First-principles data

r²SCAN predicts that CsRbAuBi (space group Ama2) (in the CsKAuBi lattice) (remark: doubtful) has a mean electronic relative permittivity of 7.281 and a long-wavelength refractive index (mean over directions) of 2.698.
PBEsol predicts that SrAl2Se4 (space group P4/nbm) has a mean electronic relative permittivity of 5.772, a long-wavelength refractive index (mean over directions) of 2.402 and a birefringence (extraordinary less ordinary index) of 0.177.
HLE16 gives YWN3 (space group Cmcm) (remark: doubtful) a mean electronic relative permittivity of 7.804 and a long-wavelength refractive index (mean over directions) of 2.793.
PBEsol predicts that ordered Mg0.75Zn0.25Se (space group R-3m) (remark: doubtful) has a mean electronic relative permittivity of 7.821, a mean lattice thermal conductivity at 300 K of 1.395 W/(m K), a lattice thermal conductivity across the c axis at 300 K of 1.383 W/(m K), a lattice thermal conductivity along the c axis at 300 K of 1.418 W/(m K), a mean lattice thermal conductivity at 300 K with a single isotope of each element of 1.406 W/(m K) and a long-wavelength refractive index (mean over directions) of 2.797.
Measurements on unstrained MgO (Fm-3m) find a refractive index of 1.7 (infrared material). Measurements on unstrained MgO (rocksalt, Fm-3m) find an electronic permittivity of 2.95 (single crystal, 295 K, infrared reflectance). r²SCAN+D4 predicts that MgO (space group P3m1) (+1.2% shear deformation between [1-100] and [11-20]) has a mean electronic relative permittivity of 2.831 and a long-wavelength refractive index (mean over directions) of 1.683.
r²SCAN+D4 gives SrCa5O6 (space group C2/m) a mean electronic relative permittivity of 3.526 and a long-wavelength refractive index (mean over directions) of 1.878.
r²SCAN gives BaSrScNbO6 (space group Cm) (+1% biaxial strain in (001), no Poisson relaxation) a mean electronic relative permittivity of 4.630 and a long-wavelength refractive index (mean over directions) of 2.152.
PBEsol gives MgCd3S2Se2 (space group R3m) (under 6 GPa) (remark: doubtful) a mean electronic relative permittivity of 6.321 and a long-wavelength refractive index (mean over directions) of 2.514.